[r2SCAN+rVV10] trigonal Pb₂GeTeSe₂ (No. 156): calculated band gap = 0.71 eV
[DFT (r2SCAN)] orthorhombic As₂O₅ (No. 19): formation energy = -1.21 eV/atom; vs experiment: formation enthalpy = -221.1 kcal/mol (298 K)
[r2SCAN+rVV10] hexagonal CaAuAs (No. 194): formation energy = -0.98 eV/atom
[r2SCAN+rVV10] vacancy-ordered double perovskite K₂PtI₆ (No. 225): formation energy = -0.86 eV/atom
[hybrid DFT (HSE06)] K2NbO3(OH) (Cm): calculated band gap = 3.39 eV
[r2SCAN+rVV10] CsH (Cmcm): volume = 28.2 Å³/atom; vs experiment: CsH (Fm-3m): volume = 32.40 Å³/atom (diffraction)
[DFT (r2SCAN)] orthorhombic ZnSiAsP (No. 25): electron mass in the lightest direction = 0.18 mₑ, electron mass in the heaviest direction = 0.33 mₑ, density-of-states mass of the electrons = 0.27 mₑ, electrons' distance to the next band at their edge = 1.79 eV, electrons' least distance to the next band, among the states near their edge = 0.19 eV, hole mass in the lightest direction = 0.13 mₑ
[DFT (r2SCAN)] Lu2Sn2O7 (Fd-3m): density = 8.50 g/cm³, energy above competing phases = -18 meV/atom, cohesive energy = 5.98 eV/atom